[DFT (r2SCAN)] LaZn2 (P6/mmm): ρ_calc = 6.53 g cm⁻³, cohesive energy of the solid = 2.66 eV per atom, Fermi-level density of states = 0.92 per eV per atom
[optB86b-vdW] LiBi3O4Br2 (Amm2): net spin moment = 0.00 μB/atom
[r2SCAN+rVV10] orthorhombic K₂NiO₂ (Cmmm), spin-restricted: volume = 14.6 Å³/atom [observed: K2NiO2 (I4/mmm): volume 20.06 Å³/atom (diffraction)]
[DFT (r2SCAN)] half-Heusler HfIrSb (F-43m): formation energy = -1.05 eV per atom
[DFT (r2SCAN)] monoclinic CuMnO₆Sb (C2/m): volume = 10.2 Å³/atom
[r2SCAN+rVV10] tetragonal O₆PbTeZn (P4₂nm): net spin moment = 0.00 μB/atom
[r2SCAN+rVV10] antifluorite Na2S (Fm-3m): formation energy = -1.27 eV per atom [observed: formation enthalpy -1.26 eV/atom (298 K, thermochemical tables)]
[hybrid DFT (HSE06)] tetragonal BaFeLaO₄ (I4mm): formation energy = -2.69 eV per atom
[r2SCAN+rVV10] tetragonal Ag₃ClCrO₄ (P4/nmm): ρ_calc = 5.65 g cm⁻³, decomposition energy ΔEd (compound minus competing phases) = 8 meV atom⁻¹, cohesive energy of the solid = 3.95 eV per atom
[DFT (r2SCAN)] rhombohedral Ga₃LiZr₅ (R3̄c): volume = 19.4 Å³/atom
[DFT (r2SCAN)] MgB2O4 (I-4): formation energy = -2.71 eV per atom
[PBEsol+DMFT at 600 K] orthorhombic CrLiO₄V (Imma): magnetic-ion PDOS normalized to the total DOS at the poorer DMFT gap edge (0 when the gap is absent or determined by a wide band) = 78 %, average long-lived magnetic moment of the Cr atoms from DMFT = 2.9 Bohr magnetons
[r2SCAN+U] orthorhombic MnF₄ (manganese(IV) fluoride) (Cmce): ρ_calc = 3.72 g cm⁻³
[DFT (r2SCAN)] cubic AsBeLi (F4̄3m): net spin moment = 0.00 μB/atom
[DFT (PBE)] cubic BePt (P2₁3): ρ_calc = 14.12 g cm⁻³, decomposition energy ΔEd (compound minus competing phases) = 107 meV atom⁻¹, cohesive energy of the solid = 5.26 eV per atom, Fermi-level density of states = 0.31 per eV per atom
[DFT (r2SCAN)] La3Au4Si4 (Pmmn): volume = 21.8 Å³/atom
[r2SCAN+U] monoclinic AgCo₃NiO₈ (C2/m): ρ_calc = 5.20 g cm⁻³, decomposition energy ΔEd (compound minus competing phases) = 109 meV atom⁻¹
[DFT (r2SCAN)] cubic Au₂CaMg (Fm3̄m): shear modulus G = 12 GPa, elastic modulus = 34 GPa
[DFT (r2SCAN)] monoclinic ordered Rb₀.₅Li₀.₅FeO₂ (P2₁): net spin moment = 0.00 μB/atom
[hybrid DFT (HSE06)] Pb2LuNbO6 (R3): calculated energy band gap = 4.05 eV
[r2SCAN+rVV10] Cs2LiGaF6 (P-3m1): ρ_calc = 4.62 g cm⁻³, decomposition energy ΔEd (compound minus competing phases) = -23 meV atom⁻¹, cohesive energy of the solid = 4.28 eV per atom
[DFT (PBE)] rhombohedral InTe₂Y (R3̄m): formation energy = -1.00 eV per atom
[r2SCAN+rVV10] tetragonal KNiTe (P4/nmm): formation energy = -0.46 eV per atom
[r2SCAN+U] monoclinic FFeO₄Se (C2/c): maximum local magnetic moment = 4.04 Bohr magnetons, spontaneous magnetization = 0.00 T, energy of the lowest non-ferromagnetic order relative to the ferromagnetic state = -60 meV per magnetic atom